Calculated properties

At the PBEsol+SOC level, orthorhombic PbVS3 (#36) (spins alternating (001) planes) shows a max. atomic spin moment ms of 0.686 Bohr magnetons, a maximum on-site orbital magnetic moment (absolute value) of 0.009 Bohr magnetons and an energy difference E − EFM (reference initialized as FM) of 14.81 meV per V atom.

At the BLYP level, BaNiS2O8 (R-3) shows a max. atomic spin moment ms of 1.647 Bohr magnetons.

According to HSE06 hybrid DFT, NaRhF6 (R-3) (+1% biaxial strain in the (0001) plane) has a max. atomic spin moment ms of 1.364 Bohr magnetons.

According to HSE06 hybrid DFT, Ca3NiMnO6 (R-3c) (remark: not the ground state) has a max. atomic spin moment ms of 2.902 Bohr magnetons and a median energy of optical transitions of 9.463 eV. Experimentally, Ca3NiMnO6 (R-3c) has an ordered moment of 2.2 μB (for Mn, neutron powder diffraction).

According to DFT-LDA, hexagonal Y3Ni2MnAl3 (#189) (spins 120° spiral) has a max. atomic spin moment ms of 1.871 Bohr magnetons.

According to DFT (PBEsol), cubic ZrRuFeSn (#216) (on the lattice of ZrRuFeGe) has a max. atomic spin moment ms of 0.000 Bohr magnetons, a νH of 0.303, a longitudinal sound speed in the polycrystalline material of 6.732 km/s, an isotropic aggregate VS of 3.577 km/s and a θD from the mean sound velocity of 492.2 K.

According to DFT-LDA, ReCo3 (P63/mmc) has a max. atomic spin moment ms of 0.003 Bohr magnetons.

According to DFT (PBEsol), hexagonal cesium manganese tribromide (#194) (remark: not the ground state) has a max. atomic spin moment ms of 4.370 Bohr magnetons, a MAE per atom (> 0 for easy axis) of -0.027 meV atom⁻¹, a Ku of -0.139 MJ/m³ and an orbital moment m_orb of the most strongly magnetic element of 0.012 Bohr magnetons. As measured, it has an ordered moment of 3.3 μB (for Mn, neutron diffraction).

At the r2SCAN meta-GGA level, tetragonal PrTiGe (#129) (+1.6% biaxial strain in the (100) plane) shows a max. atomic spin moment ms of 2.149 Bohr magnetons.

At the HSE06 hybrid DFT level, monoclinic Cd4Mn6TeS3Se6 (#6) (spins ferromagnetic) shows a max. atomic spin moment ms of 4.543 Bohr magnetons.

At the HLE17 level, rhombohedral SmSI (#166) shows a max. atomic spin moment ms of 5.423 Bohr magnetons.

According to DFT-LDA, cubic CuCr4AlSe8 (#216) (-2% uniaxial strain along [110]) has a max. atomic spin moment ms of 3.249 Bohr magnetons.